DFT results

When tetragonal MgZr<sub>3</sub> [I4/mmm] ((001) in-plane biaxial strain of -1.5%) is calculated with GGA-PBEsol, the volume is 21 Å³/atom.
We ran mBEEF on tetragonal Ga<sub>2</sub>SbS<sub>4</sub> [I4/m] and found that its volume is 26 Å³/atom.
We ran GGA-PBEsol on orthorhombic Al<sub>3</sub>P<sub>2</sub>As [C222] and found that its volume is 21 Å³/atom.
We ran GGA-PBEsol on tetragonal CsNa<sub>2</sub>SbO<sub>4</sub> [I-42m] and found that its volume is 18 Å³/atom.
When YPdAs [P63mc] is calculated with HSE06, the volume is 20 Å³/atom.
When Cu2Sn3 [P-3m1] is calculated with r2SCAN+SOC, the volume is 21 Å³/atom.
We ran PET-OMAD-S+D3(BJ) (machine-learned potential) on monoclinic Ga<sub>2</sub>Te<sub>2</sub>Se [Cm] and found that its volume is 27 Å³/atom.
We ran HSE06 on tetragonal lithium orthoniobate [I4/mmm] ((110) in-plane biaxial strain of -0.75%) and found that its volume is 9 Å³/atom. Experimentally, unstrained Li3NbO4 (C2/m) has a volume of 9.48 Å³/atom (300 K, diffraction).